Calculated properties

- ilmenite-type ZnGeO3: HSE cell length a 4.967 Å, c-axis length 13.92 Å, crystal density 6.231 g/cc, average distance from each atom to its closest neighbor 1.895 Å, shortest O–neighbor distance in the first coordination shell 1.868 Å, distance from O to its farthest first-shell neighbor 2.003 Å; vs experiment: a = 4.957, c = 13.86 Å (ilmenite type, high-pressure phase)
- GaSb (Pa-3), +1.6% biaxial strain in the (111) plane: r²SCAN cell length a 7.573 Å, crystal density 5.859 g/cc, average distance from each atom to its closest neighbor 2.639 Å, shortest Ga–neighbor distance in the first coordination shell 2.633 Å, distance from Ga to its farthest first-shell neighbor 2.743 Å, lattice strain Δd/d0 of the (111) planes -0.831 %; vs experiment: unstrained GaSb (zincblende, F-43m): density 5.613 g/cm³
- Co2Cu5Ni5 (C2/m), -0.75% biaxial strain in the (001) plane: r²SCAN cell length a 10.53 Å, cell length b 3.424 Å, c-axis length 8.063 Å, crystal density 9.263 g/cc, average distance from each atom to its closest neighbor 2.442 Å, shortest Cu–neighbor distance in the first coordination shell 2.442 Å
- TaAlSi (P21/m), +1.5% biaxial strain in the (010) plane: r²SCAN cell length a 8.805 Å, cell length b 3.591 Å, c-axis length 11.86 Å, crystal density 8.363 g/cc, average distance from each atom to its closest neighbor 2.595 Å, shortest Al–neighbor distance in the first coordination shell 2.597 Å
- He (Fm-3m), at 4.5 GPa: HSE06+D3 (remark: doubtful: two programs disagree under rVV10) cell length a 3.207 Å, average distance from each atom to its closest neighbor 2.268 Å, avg. NN distance at the He site (12 neighbors) 2.268 Å
- CuGaP2Se6 (P-31c): r2SCAN+D3(BJ) cell length a 6.241 Å, c-axis length 13.18 Å, crystal density 4.999 g/cc, average distance from each atom to its closest neighbor 2.283 Å
- MgZnCo4S8 (F-43m): HSE cell length a 9.661 Å, crystal density 4.287 g/cc, average distance from each atom to its closest neighbor 2.279 Å, shortest S–neighbor distance in the first coordination shell 2.256 Å, distance from S to its farthest first-shell neighbor 2.382 Å
- ordered Hg0.5Cd0.5S0.5Te0.5 (R3m), -2% biaxial strain in the (0001) plane: r²SCAN cell length a 4.333 Å, c-axis length 22.00 Å, crystal density 6.580 g/cc, average distance from each atom to its closest neighbor 2.611 Å, shortest Hg–neighbor distance in the first coordination shell 2.628 Å, distance from Hg to its farthest first-shell neighbor 2.815 Å
- Co2Pt (Cm): GGA-PBEsol cell length a 9.453 Å, cell length b 2.627 Å, c-axis length 6.115 Å, crystal density 14.12 g/cc, average distance from each atom to its closest neighbor 2.521 Å, lattice angle β of the conventional cell 104.3 degrees
- CsMnC3N3 (Fm-3m), -2.25% uniaxial strain along [111]: GGA-PBEsol cell length a 9.956 Å, crystal density 3.582 g/cc, average distance from each atom to its closest neighbor 1.563 Å, shortest N–neighbor distance in the first coordination shell 1.186 Å, distance from N to its farthest first-shell neighbor 1.186 Å, strain averaged over the two transverse directions 1.002 %
- CaPb2Zr3O9 (Cmmm), at 4.5 GPa: HSE cell length a 5.820 Å, cell length b 17.41 Å, c-axis length 4.082 Å, crystal density 7.006 g/cc, average distance from each atom to its closest neighbor 2.168 Å, avg. NN distance at the Zr site (6 neighbors) 2.055 Å
- MnNi6Zn (P-6m2): r²SCAN cell length a 5.034 Å, c-axis length 4.075 Å, crystal density 8.772 g/cc, average distance from each atom to its closest neighbor 2.483 Å
- CrNiSi (Pnma), spins up-down-up-down: GGA-PBEsol cell length a 5.635 Å, cell length b 3.600 Å, c-axis length 6.778 Å, crystal density 6.703 g/cc, average distance from each atom to its closest neighbor 2.296 Å; vs experiment: CrNiSi (Pnma): a = 5.667, b = 3.613, c = 6.887 Å (powder, Guinier X-ray diffraction, on the paper's own axes)
- Co3Al2Si (P4/mmm), spins ferromagnetic: GGA-PBEsol cell length a 2.787 Å, c-axis length 8.480 Å, crystal density 6.526 g/cc, average distance from each atom to its closest neighbor 2.395 Å
- stannite-type Cu2MnSnS4, +1% uniaxial strain along [001]: GGA-PBEsol cell length a 5.397 Å, c-axis length 10.79 Å, crystal density 4.532 g/cc, average distance from each atom to its closest neighbor 2.308 Å, shortest Cu–neighbor distance in the first coordination shell 2.276 Å, distance from Cu to its farthest first-shell neighbor 2.276 Å; vs experiment: unstrained Cu2MnSnS4 (tetragonal, I-42m): a = 5.548 Å, density 4.343 g/cm³ (X-ray density)
- ordered Mg0.25Cd0.375Hg0.375Se0.25Te0.75 (P1): HSE cell length a 8.728 Å, cell length b 8.726 Å, c-axis length 9.085 Å, crystal density 5.944 g/cc, average distance from each atom to its closest neighbor 2.736 Å
- Y2AuMg (Fm-3m): r²SCAN cell length a 7.338 Å, crystal density 6.710 g/cc, average distance from each atom to its closest neighbor 3.177 Å, shortest Au–neighbor distance in the first coordination shell 3.177 Å, distance from Au to its farthest first-shell neighbor 3.177 Å
- AgMnF3 (Pm-3m): r²SCAN cell length a 4.095 Å; vs experiment: a = 4.03 Å (cubic perovskite)
- Pt4Co4Ga (I4/mmm): GGA-PBEsol cell length a 7.928 Å, c-axis length 3.722 Å, crystal density 15.41 g/cc, average distance from each atom to its closest neighbor 2.537 Å
- Ti3Pd2PtIn3 (P-62m), +2.4% uniaxial strain along [0001]: r²SCAN cell length a 7.578 Å, c-axis length 3.211 Å, crystal density 9.315 g/cc, average distance from each atom to its closest neighbor 2.758 Å, shortest Pd–neighbor distance in the first coordination shell 2.705 Å, distance from Pd to its farthest first-shell neighbor 3.211 Å
- Mn4Pt2CuAg (C222), +2% biaxial strain in the (001) plane: GGA-PBEsol cell length a 5.408 Å, cell length b 7.897 Å, c-axis length 5.259 Å, crystal density 11.55 g/cc, average distance from each atom to its closest neighbor 2.600 Å, shortest Ag–neighbor distance in the first coordination shell 2.629 Å
- Au3AgIn2 (P3m1): GGA-PBEsol cell length a 3.193 Å, c-axis length 12.92 Å, crystal density 13.52 g/cc, average distance from each atom to its closest neighbor 2.824 Å
- ordered ScPSe1.5Te1.5 (Pm), at 4 GPa: r²SCAN cell length a 6.791 Å, cell length b 3.817 Å, c-axis length 9.457 Å, crystal density 5.465 g/cc, average distance from each atom to its closest neighbor 2.636 Å, avg. NN distance at the P site (6 neighbors) 2.743 Å
- CdSiF6 (R-3): r²SCAN cell length a 4.979 Å, c-axis length 13.68 Å, crystal density 4.318 g/cc, average distance from each atom to its closest neighbor 1.765 Å
- ordered HfPtS1.5Se2.5 (P3m1), -2% uniaxial strain along [1-100]: HSE06+D3 cell length a 3.609 Å, c-axis length 23.51 Å, crystal density 7.661 g/cc, average distance from each atom to its closest neighbor 2.501 Å, shortest S–neighbor distance in the first coordination shell 2.396 Å, distance from S to its farthest first-shell neighbor 2.528 Å
- Mn2AlB2 MAB phase (Cmmm), -2% uniaxial strain along [001]: GGA-PBEsol cell length a 2.877 Å, cell length b 11.04 Å, c-axis length 2.742 Å, crystal density 6.041 g/cc, average distance from each atom to its closest neighbor 1.990 Å, shortest Mn–neighbor distance in the first coordination shell 2.100 Å; vs experiment: Mn2AlB2 (Cmmm): a = 2.92, b = 11.061, c = 2.896 Å (powder XRD, on the paper's own axes)
- ordered Hf0.5Ti0.5Ag5 (I4/mmm): r²SCAN cell length a 4.140 Å, c-axis length 24.58 Å, crystal density 10.29 g/cc, average distance from each atom to its closest neighbor 2.898 Å, shortest Ag–neighbor distance in the first coordination shell 2.885 Å, distance from Ag to its farthest first-shell neighbor 2.946 Å
- anti-CdCl2-type Cs2O (R-3m), -1.5% biaxial strain in the (0001) plane: GGA-PBEsol cell length a 4.063 Å, crystal density 4.675 g/cc, average distance from each atom to its closest neighbor 2.804 Å, shortest O–neighbor distance in the first coordination shell 2.804 Å, distance from O to its farthest first-shell neighbor 2.804 Å; vs experiment: unstrained Cs2O (CdCl2 type, R-3m): density 4.69 g/cm³ (pycnometric); unstrained Cs2O (R-3m): a = 4.256, c = 18.99 Å (X-ray powder diffraction)
- Nb3Ir (Pm-3n), +0.5% uniaxial strain along [111]: r²SCAN cell length a 5.150 Å, crystal density 11.45 g/cc, average distance from each atom to its closest neighbor 2.649 Å, shortest Ir–neighbor distance in the first coordination shell 2.873 Å, distance from Ir to its farthest first-shell neighbor 2.885 Å, strain averaged over the two transverse directions -0.167 %; vs experiment: unstrained Nb3Ir (A15, Pm-3n): a = 5.139 Å; unstrained Nb3Ir (Pm-3n): density 11.52 g/cm³
- YMnB4 (Pbam): GGA-PBE cell length a 5.905 Å, cell length b 11.42 Å, c-axis length 3.404 Å
- LaGaBi2 (P6/mmm): r²SCAN cell length a 13.69 Å, c-axis length 4.388 Å, crystal density 8.769 g/cc, average distance from each atom to its closest neighbor 3.019 Å; vs experiment: a = 13.548, c = 4.394 Å (295 K, diffraction)
- C2ZnN2 (I-42d), at 4 GPa: HSE06+D3 cell length a 8.675 Å, c-axis length 7.987 Å, crystal density 2.595 g/cc, average distance from each atom to its closest neighbor 1.312 Å, shortest N–neighbor distance in the first coordination shell 1.154 Å, distance from N to its farthest first-shell neighbor 1.154 Å; vs experiment: C2ZnN2 (phase not stated) at ambient pressure: density 1850 kg/m³ (298 K)